[HSE06] BiSbSe2Te (R3m), sheet, 1 layer: computed E_gap = 1.2 eV [observed: bulk BiSbSe2Te (alloy, R-3m): band gap = 0.16 eV (300 K, onset of infrared transmittance)]